Within DFT (PBEsol), ZnP2 [Pna21] (at 10 GPa) is found to have a calculated electronic band gap of 1.20 eV. In the lab, ZnP2 (P41212) at ambient pressure shows a band gap of 2.18 eV (single crystal, 293 K). Within hybrid DFT (HSE06), Ru8W [I4/mmm, No. 139] is found to have a calculated electronic band gap of 0.00 eV. Ni3IrTi4 [R-3m, No. 166] (+0.8% isotropic strain within the (0001) plane) was studied in hybrid DFT (HSE06), where its calculated electronic band gap equals 0.00 eV. WMo2S2Se4 [Cm] was studied in PBEsol+DMFT, where its calculated electronic band gap equals 0.91 eV. Within HSE03, Al12W2NbTi [Pmmm, No. 47] (+1% axial strain in the [100] direction) is found to have a calculated electronic band gap of 0.00 eV. CoPd2 [C2/m] (spins alternating (010) planes) was studied in hybrid DFT (HSE06), where its calculated electronic band gap equals 0.00 eV. Al4B3As7 [Imm2, No. 44] was studied in PBE0-1/3, where its calculated electronic band gap equals 2.52 eV. Within PBEsol+DMFT, Ru2Pt2PdMn2Ni [C2/m] (on the lattice of Fe2Pt2PdMn2Ni) is found to have a calculated electronic band gap of 0.00 eV.